Simulation summary

compound  space group  theory  result  experiment
CoGdTeO<sub>6</sub>  P-31c, #163  r²SCAN+U shifted to the HSE06 gap  ordinary index n<sub>o</sub> at 589 nm (E ⊥ c) 2.08; refractive index along the c axis at 589 nm 2.00  -
ordered CdSe<sub>0.5</sub>S<sub>0.5</sub>  P-4m2, #115  r²SCAN+rVV10 shifted to the HSE06 gap  ordinary index n<sub>o</sub> at 589 nm (E ⊥ c) 2.62; refractive index along the c axis at 589 nm 2.65  CdSe0.5S0.5 (alloy, P63mc): refractive index 2.35 (film, transmission)
Pb<sub>2</sub>Te<sub>2</sub>O<sub>7</sub>  Cm, #8  r²SCAN shifted to the HSE06 gap  principal refractive index at 589 nm (axis nearly normal to the ab plane) 2.15; n<sub>b</sub>(589 nm) 2.16; index of refraction at 7° to the a-axis for a wavelength of 589 nm 2.23  -
Mo<sub>2</sub>ULi<sub>2</sub>O<sub>10</sub>  P-1, #2  r²SCAN shifted to the HSE06 gap  index of refraction at 17° to the a-axis for a wavelength of 589 nm 1.88; principal refractive index at 589 nm (32° from b) 1.92; refractive index at 20° from [001] at a wavelength of 589 nm 1.95  -
PbCa<sub>3</sub>Te<sub>4</sub>  Pmmm, #47  r²SCAN+rVV10 shifted to the HSE06 gap  real part of the refractive index for E ∥ a at 589 nm 3.11; n<sub>b</sub>(589 nm) 4.42; refractive index along the c axis at 589 nm 3.09  -
ScMgRbF<sub>6</sub>  Imma, #74  r²SCAN shifted to the HSE06 gap  real part of the refractive index for E ∥ a at 589 nm 1.42; n<sub>b</sub>(589 nm) 1.40; refractive index along the c axis at 589 nm 1.41  -
Sr<sub>4</sub>SbPO  I4mm, #107  r²SCAN+rVV10 shifted to the HSE06 gap  ordinary index n<sub>o</sub> at 589 nm (E ⊥ c) 3.06; refractive index along the c axis at 589 nm 2.90  -
FeSrTlCl<sub>5</sub>  C2/c, #15  r²SCAN+U+rVV10 shifted to the HSE06 gap  refractive index at 6° from [001] at a wavelength of 589 nm 1.75; refractive index (589 nm, nearly ⊥ bc plane) 1.78; n<sub>b</sub>(589 nm) 1.80  -